Simulation summary

With r2SCAN meta-GGA, we obtain for ScMg₃Ag (Pnma) a local magnetic moment on Sc of 0.26 μ_B.
With r2SCAN meta-GGA, we obtain for NaGdP4O12 (P21/c) a local magnetic moment on Gd of 6.89 μ_B.
Calculations on Ba₄GdMn₃O₁₂ (R3̄m) with r²SCAN+U yield a local magnetic moment on Gd of 6.75 μ_B.
With r²SCAN+U, we obtain for Mn₅VO₈ (C2/m) a local magnetic moment on V of 0.09 μ_B.
With r2SCAN meta-GGA, we obtain for Co2Rh (C2/m) a local magnetic moment on Rh of 0.90 μ_B.
With r2SCAN meta-GGA, we obtain for TaFe₄In (F4̄3m) a local magnetic moment on Ta of -0.88 μ_B, a local magnetic moment on Fe of 2.45 μ_B and a local magnetic moment on In of -0.07 μ_B.
With r2SCAN meta-GGA, we obtain for Ba₂Mg₃In₂ (C2/m) a local magnetic moment on Ba of 0.03 μ_B.
Calculations on YbYAl₆(BO₃)₈ (R32) with r2SCAN meta-GGA yield a local magnetic moment on Yb of 0.94 μ_B.
With r2SCAN meta-GGA, we obtain for TiNi₅ (Cmmm) a local magnetic moment on Ti of -0.15 μ_B.
With r2SCAN meta-GGA, we obtain for TiFe₂Zn (P4/mmm) a local magnetic moment on Ti of -1.01 μ_B, a local magnetic moment on Fe of 2.23 μ_B and a local magnetic moment on Zn of -0.09 μ_B.
With r2SCAN meta-GGA, we obtain for CdPuF₅ (C2/c) a local magnetic moment on Pu of 4.34 μ_B.
Calculations on Y₅Bi₂Sb₂ (Cmce) with r²SCAN+rVV10 yield a local magnetic moment on Bi of -0.04 μ_B and a local magnetic moment on Sb of -0.04 μ_B.
Calculations on Sc₃Zr₃FeSb₂ (P6̄2m) with r2SCAN meta-GGA yield a local magnetic moment on Sc of 0.15 μ_B and a local magnetic moment on Fe of 2.22 μ_B.
Calculations on Ga₃UI₇ (Cm) with r²SCAN+U yield a local magnetic moment on U of 2.12 μ_B.
Calculations on Fr₂Cu₂VTe₄ (C222) with r²SCAN+rVV10 yield a local magnetic moment on V of 1.44 μ_B and a local magnetic moment on Te of -0.06 μ_B.
With r²SCAN+U, we obtain for Mg₃₀CoCrO₃₂ (P4/mmm) a local magnetic moment on Co of 1.83 μ_B and a local magnetic moment on Cr of 2.45 μ_B.
Calculations on CuMnCl₅ (C2/c) with r²SCAN+U+rVV10 yield a local magnetic moment on Cu of -0.58 μ_B and a local magnetic moment on Mn of 3.82 μ_B.
Calculations on CaTiV(PO₄)₃ (Cc) with r²SCAN+U yield a local magnetic moment on V of 1.51 μ_B.
With r2SCAN meta-GGA, we obtain for CePaSi2O8 (I-4m2) a local magnetic moment on Ce of 0.73 μ_B and a local magnetic moment on Pa of 0.20 μ_B.
Calculations on Ce₃TiSb₅ (P6₃/mcm) with r²SCAN+rVV10 yield a local magnetic moment on Ce of 0.96 μ_B and a local magnetic moment on Ti of 0.07 μ_B. Measurements on it find an ordered moment of 2.15 μB (for Ce, the greatest amplitude in two coexisting magnetic phases, at 1.5 K, by neutron diffraction, on a powder).
Calculations on BaNpCl6 (R-3) with r²SCAN+rVV10 yield a local magnetic moment on Np of 2.86 μ_B.
Calculations on Cs₂KVF₆ (R3̄m) with r²SCAN+U yield a local magnetic moment on V of 1.55 μ_B.
Calculations on AcAlI (P-3m1) with r²SCAN+rVV10 yield a local magnetic moment on Ac of 0.07 μ_B.
With r2SCAN meta-GGA, we obtain for EuHfO₃Cl (C2/m) a local magnetic moment on Eu of 5.94 μ_B and a local magnetic moment on Cl of -0.04 μ_B.